Computed values

Compound	Symmetry	System	observed	Method	Result
hexagonal ZnKP	P63/mmc	-	-	DD-RSH-CAM with spin-orbit coupling	computed smallest vertical gap relative to the band gap Eg, both from DD-RSH-CAM 0.00 eV
cubic Mn3Mo3C	Fd-3m	-	-	r2SCAN meta-GGA	computed electronic band gap 0.00 eV
hexagonal Zn3Rh2Y	P6/mmm	-	-	r2SCAN meta-GGA	mean atomic volume 16.5 Å3/atom
tetragonal NiFeMn2	P4mm	-	-	r2SCAN meta-GGA	crystal density 7.31 g/cm^3; cohesive energy 4.03 eV/atom; Fermi-level density of states 0.395 per eV per atom
monoclinic SnCrRbS4	Pm	-	-	r2SCAN+rVV10	separation ΔE between the top valence band and the next lower band at the hole band edge 0.18 eV; smallest vertical gap to the next band up among states near the conduction band edge 0.93 eV; minimum VB1–VB2 splitting over states near the VBM 0.05 eV
monoclinic AlInS3	P21	-	-	the Wannier-Mott model (on r2SCAN's masses and permittivity)	Wannier-Mott exciton radius 11.9 Å; excitonic binding energy EB from the Mott–Wannier model 0.116 eV
orthorhombic AlGeO4B	Pnma	-	-	r2SCAN meta-GGA	mean atomic volume 10.9 Å3/atom
tetragonal Ru2LaGe2	I4/mmm	-	-	r2SCAN meta-GGA	formation energy per atom -0.73 eV/atom
hexagonal Sn3Th5	P63/mcm	-	-	r2SCAN meta-GGA	r.m.s. velocity on the Fermi surface 3.80 10⁵ m/s
orthorhombic TiLi4O4	Cmcm	gap: G0W0	-	the Bethe-Salpeter equation (on r2SCAN's bands, from G0W0's gap)	computed lowest dipole-allowed excitonic transition energy (using the G_0W_0 gap) 5.90 eV
SrZn3O4	I-42m	-	-	a calculation of effective masses (r2SCAN on HSE06's structure, without spin-orbit coupling)	direction-averaged hole mass 3.78 m0; m*_DOS,e 0.28 m0; smallest principal value of the conduction-band effective mass tensor 0.28 m0; m*e along the heaviest axis 0.28 m0; vertical energy gap from the conduction band edge to the next band up 3.95 eV; valence-band DOS effective mass 6.99 m0
trigonal Mg2YbSb2	P-3m1	-	-	r2SCAN+rVV10	crystal density 5.62 g/cm^3; energy above the convex hull of competing phases -91 meV per atom; cohesive energy 3.14 eV/atom
monoclinic YSbO2I2	Cm	-	-	r2SCAN+rVV10	crystal density 5.72 g/cm^3; energy above the convex hull of competing phases 48 meV per atom; cohesive energy 4.62 eV/atom
ScSbS3	Pnma	temperature: 300	-	Boltzmann equation in PET-MAD, on a structure that the potential relaxed and DFT didn't	coherence (tunnelling) conductivity normalised to total κL at 300 K (BTE, MLIP force constants) 17 %; relative contribution of four-phonon processes to the scattering of heat-carrying modes at 300 K, from the Boltzmann transport equation with a machine-learned potential 6 %; Λ at κ_cum/κL = 0.5 (MLP-based phonon BTE, 300 K) 4.6 nm
tetragonal GaNb5Sb2	I4/mcm	-	-	r2SCAN meta-GGA	computed electronic band gap 0.00 eV
AuScSe2	R-3m	-	-	HSE06 hybrid DFT	computed electronic band gap 1.54 eV
Ni6Ga2B	Fm-3m	-	-	r2SCAN, from the optical spectrum	intraband plasma frequency 3.59 eV
hexagonal ZnBaSi	P63/mmc	-	-	r2SCAN+rVV10	planar-surface αs 59 %; quasi-static Q_LSPR (−ε1/ε2) at 633 nm 0.00; power reflection coefficient at 633 nm 40 %
triclinic Be2NaKF6	P-1	-	-	HSE06 hybrid DFT	computed electronic band gap 8.99 eV
Bi4Te2S	R-3m	-	density 8.3 g/cm³ (joseite B, natural mineral)	r2SCAN+rVV10	crystal density 8.15 g/cm^3; energy above the convex hull of competing phases 7 meV per atom; cohesive energy 2.85 eV/atom; Fermi-level density of states 0.02 per eV per atom
Ti2TlC	P63/mmc	-	-	r2SCAN meta-GGA	formation energy per atom -0.68 eV/atom
rhombohedral CrGaO3	R3c	-	-	r2SCAN+U+rVV10, averaged at 300 K	direction-averaged hole mass 3.03 m0
LaSI	P21/c	-	-	r2SCAN meta-GGA	net magnetization 0.00 μB/atom
hexagonal Hg2NBr	-	-	-	r2SCAN+rVV10	wavenumber of the lowest optical phonon at the Γ point 11 1/cm; maximum zone-center phonon frequency with LO-TO splitting 734 1/cm; average frequency of the IR-active modes 35 1/cm
NaCl-type ThS	-	-	volume 22.93 Å³/atom (diffraction)	r2SCAN meta-GGA	mean atomic volume 23.4 Å3/atom
K2Nb2Si3O12	P213	-	-	r2SCAN meta-GGA	net magnetization 0.00 μB/atom
orthorhombic Cs2SiP2	Ibam	-	-	r2SCAN+rVV10	energy above the convex hull of competing phases -110 meV per atom
hexagonal Tl3SbO4	P63	-	-	r2SCAN meta-GGA	net magnetization 0.00 μB/atom
triclinic MoV4O13	P1	no spin	-	r2SCAN meta-GGA	crystal density 3.60 g/cm^3; cohesive energy 5.77 eV/atom
tetragonal BaHI	P4/nmm	carriers: electrons	-	a calculation of masses (PBEsol's bands fitted to HSE06's, without spin-orbit coupling)	minimum vertical separation between the two lowest conduction bands near the CBM (HSE06) 1.17 eV
PtGaO2	R-3m	-	-	r2SCAN+rVV10	computed electronic band gap 0.00 eV
hexagonal BiPbTl	P-6m2	-	-	r2SCAN meta-GGA	mean atomic volume 31.3 Å3/atom